Relaxed structures from a DFT study of Pd on Al's site in Y3Al5O12 (Ia-3d)

They can include metastable forms and reference structures, such as a clean host or a free molecule. Learned potentials proposed many of the starting structures, and made any amorphous part.

A periodic cell (Al19O48PdY12, charge +3), relaxed in r2SCAN with forces of up to 0.49 eV/Å left:
80
Lattice="6.0052 6.0052 -6.0052 6.0052 6.0052 6.0052 6.0052 -6.0052 -6.0052" pbc="T T T"
O 11.624 0.636 -10.221
Al 10.516 -0.005 -9.004
Al 9.028 2.996 -8.985
O 13.246 2.407 -8.637
O 9.392 1.204 -8.385
Al 12.009 3.008 -7.495
O 8.418 3.38 -7.207
O 7.796 -0.404 -6.572
O 6.601 -4.186 -6.372
O 11.424 1.761 -6.394
O 12.575 4.235 -6.318
Al 9.038 -1.526 -5.984
Y 9.033 1.486 -6.023
Al 9.016 4.499 -5.972
Y 15.028 4.495 -5.996
Al 6.059 -0.016 -5.905
O 6.622 1.775 -5.642
O 10.241 -0.384 -5.396
O 7.791 5.646 -5.361
O 13.773 6.362 -5.395
O 8.461 -2.698 -4.757
O 14.422 2.622 -4.798
O 9.632 3.355 -4.768
Y 6.003 -3.006 -4.507
Y 12.047 2.885 -4.511
Al 5.996 2.994 -4.518
O 6.378 -0.666 -4.204
O 12.393 0.59 -4.225
O 11.656 5.429 -4.176
O 8.637 1.153 -3.64
O 15.407 4.787 -3.626
O 9.405 7.186 -3.638
O 4.798 2.387 -3.382
O 7.23 3.562 -3.371
O 13.246 8.381 -3.376
Y 4.493 -0.01 -2.999
Al 7.506 -0.029 -2.999
Y 10.521 -0.018 -3.005
Al 8.984 2.853 -3.036
Y 13.624 5.995 -3.013
Y 7.393 6.053 -3.017
Al 9.015 -2.929 -2.95
O 13.228 3.619 -2.664
Pd 10.51 5.919 -2.747
O 4.803 -2.401 -2.633
O 10.792 2.384 -2.647
O 8.638 -1.214 -2.356
O 2.64 1.22 -2.409
O 9.156 4.698 -2.44
O 6.372 0.608 -1.815
O 5.641 5.376 -1.797
O 11.828 6.752 -1.737
Y 5.996 3.004 -1.496
Al 12.015 3.004 -1.53
Y 12.087 9.143 -1.489
O 8.405 2.623 -1.22
O 3.607 3.376 -1.231
O 9.641 8.597 -1.233
O 4.215 -0.369 -0.595
O 10.216 0.362 -0.596
O 7.808 6.357 -0.626
O 11.354 4.302 -0.514
Al 6.002 0.04 -0.084
Y 2.982 1.489 -0.105
Al 11.998 0.027 0.007
Al 9.011 1.494 0.006
Al 6.007 5.984 -0.004
Al 9.016 7.495 0
Y 8.932 4.479 0.113
O 5.386 1.774 0.365
O 6.609 4.202 0.379
O 11.421 10.243 0.384
O 10.242 6.353 0.574
O 9.623 2.622 1.227
Al 6.003 2.977 1.506
O 8.637 4.779 2.409
O 4.809 3.595 2.659
Al 7.516 6.008 3.002
Al 9.015 9.009 2.987
O 6.387 5.433 4.231

A periodic cell (Al19O48PdY12, charge -3), relaxed in r2SCAN with forces of up to 0.40 eV/Å left:
80
Lattice="6.0052 6.0052 -6.0052 6.0052 6.0052 6.0052 6.0052 -6.0052 -6.0052" pbc="T T T"
O 11.644 0.583 -10.226
Al 10.509 0.006 -9.004
O 13.149 2.483 -8.628
O 9.379 1.233 -8.419
Al 11.951 3.015 -7.515
O 8.435 3.383 -7.194
O 7.836 -0.355 -6.596
O 12.711 4.196 -6.507
O 6.601 -4.218 -6.361
O 11.382 1.805 -6.37
Al 9.038 -1.475 -6.025
Al 6.041 0.031 -5.987
Y 8.993 1.512 -6.013
Al 9.061 4.52 -5.952
Y 15 4.516 -5.97
Al 6.022 5.996 -6.005
O 6.67 1.81 -5.532
O 7.777 5.606 -5.454
O 10.247 -0.346 -5.404
O 13.851 6.394 -5.435
O 8.325 -2.469 -4.805
O 14.43 2.633 -4.782
O 9.617 3.341 -4.763
Y 6.029 -3.017 -4.506
Al 5.984 3.019 -4.494
Y 12.041 2.998 -4.5
O 12.02 5.115 -4.427
O 6.359 -0.582 -4.208
O 12.391 0.585 -4.213
O 8.982 7.491 -3.746
O 8.662 1.211 -3.611
O 15.383 4.784 -3.582
Pd 10.513 6.173 -3.479
O 4.78 2.406 -3.359
O 7.198 3.586 -3.387
O 13.244 8.461 -3.388
Al 8.92 -2.898 -3.007
Y 4.495 0.004 -3.001
Al 7.51 0.021 -3.022
Y 10.526 0.006 -3.003
Al 3.006 3.003 -2.969
Al 8.991 2.992 -2.968
Y 7.636 5.991 -2.991
Y 13.379 6.02 -2.981
O 4.757 -2.386 -2.657
O 10.806 2.381 -2.609
O 13.257 3.56 -2.58
O 8.654 -1.156 -2.39
O 2.641 1.211 -2.403
O 9.145 4.629 -2.189
O 6.376 0.609 -1.823
O 5.64 5.416 -1.779
O 11.851 6.783 -1.621
Y 6.034 3.026 -1.507
Al 12.012 3.014 -1.483
Y 11.977 8.933 -1.506
O 8.354 2.523 -1.205
O 3.644 3.362 -1.185
O 9.571 8.675 -1.23
O 4.269 -0.413 -0.67
O 10.253 0.359 -0.602
O 7.775 6.413 -0.572
O 11.437 4.24 -0.357
Al 6.073 -0.04 -0.05
Y 9.03 4.508 -0.051
Al 9.052 1.496 0.006
Al 6.012 6.01 -0.001
Al 9.018 7.519 -0.018
Y 3.064 1.476 0.117
O 5.47 1.787 0.287
O 6.599 4.215 0.373
O 11.383 10.206 0.358
O 10.229 6.401 0.609
O 9.638 2.647 1.198
Al 5.985 2.967 1.497
O 8.641 4.8 2.413
O 4.764 3.629 2.603
Al 9 3.018 3.002
Al 7.515 6.003 3.014
O 6.368 5.415 4.21

A periodic cell (Al19O48PdY12, charge -2, atomic moments summing to 1 μB), relaxed in r2SCAN with forces of up to 0.36 eV/Å left:
80
Lattice="6.0052 6.0052 -6.0052 6.0052 6.0052 6.0052 6.0052 -6.0052 -6.0052" pbc="T T T"
O 11.64 0.588 -10.23
Al 10.506 0.006 -9.01
O 13.145 2.474 -8.64
O 9.382 1.235 -8.425
Al 11.949 3.014 -7.521
O 8.423 3.382 -7.213
O 7.839 -0.357 -6.596
O 12.695 4.195 -6.495
O 6.602 -4.213 -6.361
O 11.389 1.799 -6.374
Al 9.04 -1.479 -6.018
Al 6.04 0.042 -6.005
Y 8.999 1.515 -6.014
Al 9.042 4.512 -5.981
Y 15.008 4.522 -5.978
Al 6.014 5.997 -6.01
O 6.669 1.815 -5.541
O 13.848 6.403 -5.455
O 10.244 -0.349 -5.397
O 7.778 5.611 -5.445
O 8.332 -2.506 -4.812
O 14.43 2.63 -4.784
O 9.619 3.354 -4.78
Y 6.01 -2.995 -4.506
Al 5.989 3.022 -4.489
Y 12.066 2.977 -4.504
O 12.039 5.121 -4.386
O 6.36 -0.576 -4.212
O 12.393 0.581 -4.222
O 8.996 7.452 -3.726
O 8.66 1.223 -3.611
O 15.386 4.782 -3.587
Pd 10.456 6.088 -3.541
O 4.785 2.401 -3.356
O 7.193 3.596 -3.363
O 13.241 8.45 -3.394
Al 8.922 -2.91 -3.004
Y 4.492 0.002 -3.009
Al 7.51 0.029 -3.023
Y 10.521 0.005 -3.001
Al 3.012 3.001 -2.977
Al 9.003 3.008 -2.991
Y 7.565 5.997 -2.984
Y 13.435 6.014 -2.96
O 4.752 -2.374 -2.653
O 10.812 2.388 -2.627
O 13.271 3.556 -2.575
O 8.646 -1.162 -2.4
O 2.64 1.207 -2.397
O 9.227 4.695 -2.287
O 6.375 0.625 -1.813
O 5.628 5.411 -1.781
O 11.854 6.78 -1.662
Y 6.024 2.994 -1.492
Al 12.013 3.015 -1.492
Y 11.991 8.947 -1.498
O 8.381 2.581 -1.217
O 3.649 3.356 -1.183
O 9.569 8.675 -1.234
O 4.259 -0.391 -0.631
O 10.252 0.368 -0.612
O 7.779 6.403 -0.587
O 11.431 4.246 -0.371
Al 6.086 -0.051 -0.056
Y 9.046 4.523 -0.078
Al 9.051 1.51 -0.012
Al 6.006 6.005 -0.006
Al 9.017 7.521 -0.023
Y 2.994 1.506 0.058
O 5.422 1.737 0.402
O 6.597 4.208 0.355
O 11.386 10.213 0.364
O 10.234 6.404 0.596
O 9.635 2.658 1.187
Al 5.995 3 1.504
O 8.641 4.802 2.387
O 4.765 3.614 2.615
Al 8.997 3.02 2.988
Al 7.515 6 3.006
O 6.373 5.416 4.208

A periodic cell (Al19O48PdY12, atomic moments summing to 0.9 μB), relaxed in r2SCAN with forces of up to 0.38 eV/Å left:
80
Lattice="6.0052 6.0052 -6.0052 6.0052 6.0052 6.0052 6.0052 -6.0052 -6.0052" pbc="T T T"
O 11.64 0.6 -10.223
Al 10.511 0.003 -9.008
O 13.151 2.465 -8.637
O 9.394 1.23 -8.41
Al 11.954 3.008 -7.507
O 8.407 3.38 -7.224
O 7.813 -0.355 -6.616
O 6.594 -4.211 -6.358
O 11.4 1.775 -6.375
O 12.677 4.188 -6.442
Al 9.025 -1.49 -6.016
Y 9.016 1.513 -6.008
Al 9.016 4.501 -6.01
Y 15.023 4.519 -5.982
Al 12.095 5.919 -6.033
Al 6.007 6.004 -6.002
O 6.627 1.803 -5.63
O 13.833 6.42 -5.459
O 10.224 -0.358 -5.397
O 7.792 5.622 -5.416
O 8.341 -2.555 -4.809
O 14.433 2.615 -4.78
O 9.638 3.375 -4.806
Y 5.998 -2.987 -4.492
Y 12.103 2.913 -4.503
Al 6.007 3.012 -4.506
O 11.998 5.106 -4.302
O 6.357 -0.555 -4.202
O 12.385 0.549 -4.226
O 8.645 1.248 -3.609
O 15.396 4.778 -3.59
Pd 10.536 6.205 -3.594
O 9.037 7.406 -3.628
O 4.804 2.398 -3.365
O 7.215 3.616 -3.362
O 13.244 8.442 -3.356
Al 8.92 -2.894 -2.976
Y 4.498 0.004 -2.999
Y 10.505 0.009 -2.991
Al 7.497 0.056 -3.001
Al 3.026 2.992 -2.985
Al 9.057 3.037 -3.042
Y 7.497 6.005 -2.968
Y 13.52 5.999 -2.956
O 4.75 -2.364 -2.629
O 10.83 2.401 -2.647
O 13.296 3.555 -2.563
O 9.399 4.849 -2.48
O 8.622 -1.148 -2.388
O 2.644 1.195 -2.388
O 6.366 0.664 -1.755
O 5.622 5.386 -1.779
O 11.74 6.712 -1.792
Y 6.047 3.003 -1.526
Al 12.02 3.022 -1.495
Y 11.993 9.009 -1.496
O 8.457 2.69 -1.246
O 3.688 3.338 -1.169
O 9.571 8.678 -1.222
O 4.247 -0.373 -0.568
O 10.246 0.381 -0.612
O 7.784 6.351 -0.591
O 11.414 4.245 -0.37
Y 2.912 1.527 -0.01
Al 9.046 1.534 -0.03
Y 9.063 4.535 -0.026
Al 5.989 5.978 -0.002
Al 12.016 6.027 -0.012
Al 9.007 7.511 -0.03
O 6.552 4.133 0.352
O 11.397 10.227 0.375
O 10.236 6.402 0.585
O 5.312 1.554 0.735
O 9.629 2.658 1.198
Al 5.984 2.988 1.56
O 8.648 4.803 2.365
O 4.753 3.626 2.647
Al 8.998 3.015 2.993
Al 7.513 5.988 3.004
O 6.379 5.408 4.219

A periodic cell (Al19O48PdY12, charge +2, atomic moments summing to 0.9 μB), relaxed in r2SCAN with forces of up to 0.24 eV/Å left:
80
Lattice="6.0052 6.0052 -6.0052 6.0052 6.0052 6.0052 6.0052 -6.0052 -6.0052" pbc="T T T"
O 11.624 0.601 -10.232
Al 10.5 0.001 -9.009
Al 9.013 2.991 -8.999
O 13.207 2.434 -8.606
O 9.371 1.205 -8.395
Al 11.98 3.027 -7.48
O 8.419 3.368 -7.212
O 7.817 -0.369 -6.566
O 6.583 -4.216 -6.404
O 11.399 1.783 -6.371
O 12.548 4.256 -6.303
Al 9.036 -1.508 -6.011
Y 9.02 1.488 -6.009
Al 9.004 4.506 -5.981
Y 14.972 4.552 -5.991
Al 6.066 -0.028 -5.859
O 6.647 1.801 -5.593
O 10.238 -0.385 -5.378
O 7.736 5.599 -5.428
O 13.78 6.386 -5.4
O 14.469 2.647 -4.899
O 8.363 -2.612 -4.817
O 9.614 3.364 -4.773
Y 5.982 -3.023 -4.502
Al 6.005 3.02 -4.497
Y 11.989 2.953 -4.491
O 12.37 0.62 -4.215
O 6.392 -0.638 -4.148
O 11.566 5.468 -4.129
O 9.117 7.263 -3.88
O 8.65 1.171 -3.577
O 15.392 4.791 -3.644
O 4.804 2.409 -3.366
O 7.245 3.631 -3.36
O 13.219 8.387 -3.372
Al 8.932 -2.967 -3.075
Y 4.505 -0.009 -2.986
Y 10.518 -0.014 -3.001
Al 9.01 2.936 -3.038
Y 7.426 5.986 -3.004
Y 13.574 5.973 -3.028
Al 7.52 -0.026 -2.949
Pd 10.476 6.468 -2.821
O 13.231 3.61 -2.679
O 4.774 -2.394 -2.625
O 10.785 2.416 -2.63
O 2.63 1.23 -2.464
O 9.397 4.919 -2.373
O 8.652 -1.269 -2.327
O 6.384 0.62 -1.768
O 5.611 5.391 -1.786
O 11.921 6.586 -1.642
Y 5.992 3.016 -1.495
Al 12.007 3.041 -1.511
O 9.719 8.145 -1.497
Y 12.133 9.09 -1.477
O 8.444 2.705 -1.235
O 3.6 3.385 -1.247
O 4.187 -0.349 -0.605
O 10.2 0.374 -0.614
O 7.771 6.324 -0.585
O 11.418 4.237 -0.349
Y 2.909 1.509 -0.147
Al 11.982 0.006 -0.013
Al 5.956 0.053 -0.019
Al 9.005 1.524 -0.014
Al 6.002 5.995 0.005
Al 9.016 7.424 -0.017
Y 8.995 4.496 0.094
O 11.337 10.194 0.339
O 5.368 1.793 0.375
O 6.601 4.21 0.385
O 10.25 6.347 0.637
O 9.606 2.616 1.229
Al 6.001 2.994 1.5
O 8.63 4.778 2.408
O 4.768 3.53 2.652
Al 7.503 6.006 2.983
Al 9.03 9.013 2.959
O 6.372 5.397 4.203

A periodic cell (Al19O48PdY12, charge +2, atomic moments summing to 2.8 μB), relaxed in r2SCAN with forces of up to 0.28 eV/Å left:
80
Lattice="6.0052 6.0052 -6.0052 6.0052 6.0052 6.0052 6.0052 -6.0052 -6.0052" pbc="T T T"
O 11.635 0.599 -10.226
Al 10.503 0.003 -9.009
Al 9.013 2.991 -9
O 13.223 2.434 -8.614
O 9.364 1.202 -8.399
Al 11.99 3.024 -7.484
O 8.419 3.367 -7.211
O 7.814 -0.372 -6.57
O 6.589 -4.215 -6.402
O 11.402 1.782 -6.378
O 12.555 4.25 -6.31
Al 9.039 -1.503 -6.017
Y 9.019 1.49 -6
Al 9.006 4.504 -5.98
Y 14.976 4.544 -5.995
Al 6.071 -0.039 -5.852
O 6.637 1.794 -5.603
O 10.24 -0.378 -5.389
O 7.744 5.602 -5.42
O 13.781 6.374 -5.391
O 14.47 2.644 -4.897
O 8.376 -2.609 -4.819
O 9.619 3.37 -4.77
Y 5.984 -3.035 -4.5
Y 11.983 2.948 -4.498
Al 5.998 3.011 -4.499
O 12.374 0.621 -4.218
O 11.557 5.49 -4.163
O 6.394 -0.64 -4.145
O 9.136 7.268 -3.86
O 8.649 1.184 -3.582
O 15.39 4.793 -3.643
O 4.796 2.4 -3.369
O 7.231 3.621 -3.365
O 13.209 8.383 -3.368
Al 8.942 -2.932 -3.07
Y 4.498 -0.012 -2.991
Y 10.522 -0.001 -3.006
Al 9.011 2.958 -3.012
Y 7.44 5.951 -3.003
Y 13.57 5.974 -3.029
Al 7.517 -0.008 -2.949
Pd 10.499 6.513 -2.836
O 13.224 3.618 -2.686
O 4.78 -2.4 -2.626
O 10.788 2.411 -2.625
O 2.625 1.229 -2.459
O 8.648 -1.246 -2.326
O 9.348 4.812 -2.319
O 6.372 0.62 -1.769
O 5.619 5.389 -1.791
O 11.893 6.563 -1.635
Y 5.993 3.008 -1.494
Al 12.009 3.036 -1.513
O 9.733 8.211 -1.48
Y 12.126 9.098 -1.483
O 3.595 3.386 -1.254
O 8.413 2.655 -1.217
O 4.188 -0.345 -0.596
O 10.207 0.366 -0.605
O 7.775 6.336 -0.6
O 11.424 4.231 -0.348
Y 2.904 1.512 -0.157
Al 11.985 0.003 -0.007
Al 5.966 0.055 -0.02
Al 9.005 1.508 -0.001
Al 6.004 5.999 0.002
Al 9.025 7.431 -0.025
Y 8.984 4.486 0.072
O 11.345 10.195 0.343
O 5.359 1.801 0.377
O 6.603 4.214 0.378
O 10.251 6.343 0.627
O 9.608 2.614 1.23
Al 5.995 3.005 1.5
O 8.63 4.776 2.41
O 4.768 3.579 2.642
Al 7.502 6.002 2.982
Al 9.028 9.012 2.954
O 6.376 5.4 4.21

A periodic cell (Al39O96PdY24, charge -1, atomic moments summing to 1.9 μB), relaxed in r2SCAN:
160
Lattice="0 0 -12.0104 0 12.0104 0 12.0104 0 0" pbc="T T T"
Y 3.014 1.498 -11.983
Y 9.013 4.513 -12.005
Al 9 7.513 -12.007
Al 3.079 10.492 -11.995
O 5.4 1.794 -11.638
O 6.599 4.224 -11.636
O 0.645 7.757 -11.638
O 11.225 10.002 -11.632
O 7.757 0.372 -11.366
O 4.221 5.64 -11.414
O 10.226 6.398 -11.395
O 2.009 11.631 -11.224
O 9.583 2.625 -10.807
O 2.455 3.397 -10.76
O 8.4 8.638 -10.784
O 3.651 9.331 -10.793
Y 0.028 3.014 -10.513
Al 6.001 3.01 -10.504
Al 11.995 8.932 -10.493
Y 6.011 8.998 -10.508
O 0.373 5.4 -10.216
O 6.373 6.611 -10.22
O 5.613 11.395 -10.226
O 11.632 0.787 -10.002
O 3.398 1.251 -9.557
O 8.636 4.792 -9.614
O 2.637 7.213 -9.607
O 9.386 10.807 -9.584
O 7.214 2.403 -9.374
O 4.808 3.633 -9.362
O 1.204 9.583 -9.386
O 10.793 8.36 -9.332
Y 1.498 0.028 -8.997
Al 3.023 3.022 -8.988
Al 9.004 2.999 -9.01
Al 1.507 6.001 -9
Y 4.505 6.011 -9.003
Al 7.504 6.004 -9.007
Y 10.508 6 -8.998
Al 3.001 9.004 -9.012
Al 9.012 9.01 -9.004
Al 4.498 12.007 -9
Y 7.497 12.005 -9.014
Al 10.493 0.016 -8.933
O 1.252 2.454 -8.613
O 10.785 3.611 -8.639
O 4.793 8.396 -8.629
O 7.219 9.614 -8.636
O 9.332 1.218 -8.36
O 2.649 4.808 -8.377
O 8.629 7.217 -8.396
O 3.372 10.784 -8.4
O 5.641 0.596 -7.791
O 6.376 5.404 -7.789
O 0.374 6.599 -7.787
O 11.639 11.366 -7.757
Y 6.011 3.007 -7.506
Al 12.008 3.01 -7.513
Y 0.006 9.013 -7.497
Al 6.007 9.007 -7.504
O 3.634 2.648 -7.203
O 8.396 3.381 -7.217
O 2.397 8.635 -7.219
O 9.608 9.374 -7.214
O 1.795 0.373 -6.61
O 10.22 5.637 -6.61
O 4.222 6.376 -6.606
O 7.787 11.636 -6.599
O 11.396 1.784 -6.398
O 0.597 4.22 -6.37
O 6.607 7.789 -6.376
O 5.4 10.22 -6.373
Al 0 0 -6.005
Al 6.006 0 -6.005
Al 3.011 1.506 -6.01
Y 8.998 1.503 -6
Y 3.008 4.504 -6
Al 9.007 4.506 -6.004
Al 0 6.005 -6.005
Al 6.006 6.005 -6.005
Al 3.004 7.504 -6.007
Y 9.003 7.506 -6.01
Y 3.013 10.508 -6.011
Al 9 10.504 -6.001
O 6.611 1.79 -5.638
O 5.404 4.221 -5.635
O 11.414 7.79 -5.64
O 0.615 10.226 -5.612
O 4.224 0.374 -5.412
O 7.789 5.634 -5.404
O 1.791 6.373 -5.4
O 10.216 11.637 -5.4
O 2.404 2.636 -4.797
O 9.614 3.375 -4.792
O 3.615 8.629 -4.793
O 8.377 9.362 -4.808
Al 6.004 3.004 -4.506
Y 12.006 2.997 -4.514
Al 0.004 9 -4.497
Y 6 9.003 -4.505
O 0.372 0.644 -4.254
O 11.637 5.411 -4.224
O 5.635 6.606 -4.221
O 6.37 11.414 -4.22
O 2.679 10.792 -3.651
O 8.639 1.226 -3.611
O 3.382 4.793 -3.615
O 9.362 7.203 -3.634
O 4.792 2.396 -3.375
O 7.218 3.614 -3.382
O 1.226 8.399 -3.372
O 10.76 9.556 -3.398
Al 1.518 11.994 -3.078
Y 4.514 0.006 -2.997
Al 7.514 0.003 -3.01
Al 2.999 3 -3.007
Al 9.01 3.006 -2.999
Y 1.503 6.01 -3.013
Al 4.507 6.006 -3.004
Y 7.506 6 -3.008
Al 10.504 6.009 -3.011
Al 3.007 9.011 -3
Al 8.988 8.988 -3.023
Y 10.513 11.983 -3.013
O 1.219 3.65 -2.679
O 10.807 2.428 -2.625
O 7.203 8.377 -2.648
O 4.797 9.607 -2.636
O 8.613 10.759 -2.454
O 2.625 1.203 -2.427
O 9.374 4.797 -2.404
O 3.375 7.218 -2.397
O 0.379 11.223 -2.008
O 6.399 0.615 -1.785
O 5.638 5.399 -1.791
O 11.638 6.61 -1.795
Y 6 3.012 -1.503
Al 0.016 3.078 -1.518
Al 6.01 9 -1.506
Y 11.983 8.996 -1.498
O 9.556 8.613 -1.251
O 8.36 2.679 -1.218
O 3.611 3.372 -1.226
O 2.428 9.385 -1.203
O 10.003 0.379 -0.786
O 1.785 5.612 -0.615
O 7.791 6.37 -0.597
O 4.254 11.638 -0.645
O 0.786 2.008 -0.379
O 11.366 4.254 -0.373
O 5.412 7.786 -0.375
O 6.611 10.216 -0.373
Pd 0.001 0 0
Al 6.006 0 0
Al 8.933 1.518 -0.016
Al 3.011 4.497 -0.004
Al 0 6.005 0
Al 6.005 6.005 0
Y 2.998 7.497 -0.005
Y 8.998 10.512 -0.028

A periodic cell (Al39O96PdY24, charge +1), relaxed in r2SCAN:
160
Lattice="0 0 -12.0104 0 12.0104 0 12.0104 0 0" pbc="T T T"
Y 3.068 1.526 -11.995
Al 8.974 1.523 -11.99
Al 3.004 4.512 -12.009
Y 9 4.512 -12.008
O 5.406 1.792 -11.64
O 6.614 4.219 -11.641
O 0.607 7.785 -11.642
O 11.358 10.159 -11.648
O 7.785 0.368 -11.404
O 4.219 5.638 -11.403
O 10.226 6.374 -11.406
O 1.852 11.648 -11.359
O 9.627 2.632 -10.793
O 2.401 3.38 -10.79
O 8.401 8.633 -10.799
O 3.614 9.374 -10.798
Al 6.011 3.01 -10.505
Y 0.015 3.068 -10.484
Al 0.02 8.973 -10.488
Y 6.003 8.995 -10.504
O 11.649 0.652 -10.159
O 0.371 5.406 -10.218
O 6.375 6.61 -10.223
O 5.637 11.405 -10.226
O 3.38 1.22 -9.609
O 8.642 4.788 -9.614
O 2.632 7.226 -9.615
O 9.379 10.793 -9.626
O 7.226 2.396 -9.38
O 4.794 3.61 -9.375
O 10.797 8.397 -9.374
O 1.217 9.626 -9.379
Al 4.512 0.001 -9.007
Al 3.012 3.011 -8.999
Al 9.008 3.005 -9.004
Al 1.506 6.011 -9.001
Y 4.508 6.008 -9.001
Al 7.507 6.002 -9.008
Y 10.505 6.008 -8.995
Al 3.007 9.008 -9.006
Al 9.006 9.004 -9.008
Y 7.498 12.008 -9
Al 10.488 11.99 -8.974
Y 1.526 0.015 -8.943
O 1.22 2.401 -8.631
O 10.799 3.61 -8.633
O 4.79 8.406 -8.638
O 7.223 9.614 -8.642
O 9.374 1.213 -8.397
O 2.636 4.794 -8.4
O 8.639 7.22 -8.405
O 3.377 10.799 -8.401
O 5.638 0.607 -7.792
O 6.377 5.399 -7.792
O 0.37 6.614 -7.792
O 11.643 11.404 -7.785
Al 0.002 3.003 -7.499
Y 6.008 3.009 -7.503
Y 0.003 9 -7.498
Al 6.009 9.008 -7.507
O 3.61 2.635 -7.217
O 8.406 3.372 -7.22
O 2.397 8.642 -7.222
O 9.615 9.38 -7.226
O 1.792 0.37 -6.605
O 10.223 5.636 -6.609
O 4.219 6.377 -6.611
O 7.792 11.641 -6.613
O 11.406 1.784 -6.374
O 0.608 4.219 -6.373
O 6.612 7.792 -6.377
O 5.401 10.223 -6.375
Al 0 0 -6.005
Al 6.005 0 -6.005
Al 3.01 1.505 -6
Y 8.996 1.506 -6.008
Y 3.01 4.507 -6.003
Al 9.009 4.504 -6.002
Al 0 6.005 -6.005
Al 6.006 6.005 -6.005
Al 3.003 7.507 -6.008
Y 9.001 7.504 -6.008
Y 3.015 10.504 -6.003
Al 9.001 10.505 -6.011
O 6.61 1.788 -5.636
O 5.399 4.218 -5.634
O 11.403 7.792 -5.638
O 0.605 10.226 -5.636
O 4.219 0.369 -5.397
O 7.793 5.634 -5.4
O 1.788 6.375 -5.402
O 10.219 11.64 -5.406
O 2.396 2.631 -4.785
O 9.614 3.369 -4.788
O 3.605 8.639 -4.79
O 8.4 9.376 -4.794
Al 6.003 3.002 -4.504
Y 12.008 3.011 -4.513
Al -0.001 9.007 -4.512
Y 6.003 9.001 -4.507
O 0.368 0.607 -4.225
O 11.642 5.397 -4.219
O 5.635 6.611 -4.218
O 6.373 11.403 -4.219
O 8.634 1.211 -3.61
O 3.372 4.79 -3.606
O 9.375 7.217 -3.61
O 2.636 10.797 -3.614
O 4.789 2.397 -3.369
O 7.221 3.605 -3.372
O 1.212 8.4 -3.377
O 10.79 9.609 -3.38
Y 10.485 11.996 -3.068
Al 1.523 0.02 -3.037
Y 4.513 0.003 -3.01
Al 7.499 -0.001 -3.003
Al 3.005 3.006 -3.003
Al 9.004 3.002 -3.005
Y 1.507 6.003 -3.015
Al 4.504 6.008 -3.003
Y 7.504 6.002 -3.01
Al 10.505 6 -3.01
Al 3.003 9.005 -3.006
Al 8.999 8.999 -3.011
O 10.793 2.385 -2.632
O 1.214 3.613 -2.636
O 7.217 8.4 -2.635
O 4.785 9.615 -2.631
O 2.632 1.217 -2.384
O 9.38 4.785 -2.396
O 3.369 7.222 -2.397
O 8.631 10.79 -2.401
O 0.362 11.358 -1.852
O 6.374 0.605 -1.785
O 5.636 5.401 -1.788
O 11.64 6.605 -1.792
Y 6.007 3.015 -1.506
Al 11.991 3.037 -1.523
Y 11.995 8.942 -1.526
Al 6 9 -1.505
O 8.397 2.636 -1.213
O 3.61 3.377 -1.212
O 9.61 8.63 -1.22
O 2.384 9.379 -1.217
O 10.159 0.362 -0.652
O 1.785 5.637 -0.605
O 7.792 6.373 -0.608
O 4.226 11.642 -0.606
O 0.652 1.852 -0.362
O 11.404 4.226 -0.368
O 5.397 7.791 -0.369
O 6.605 10.218 -0.371
Pd 0 0 0
Al 6.005 0 0
Al 0 6.005 0
Al 6.005 6.005 0
Y 3.011 7.498 -0.003
Al 9.007 7.498 -0.001
Al 3.037 10.488 -0.02
Y 8.943 10.484 -0.015
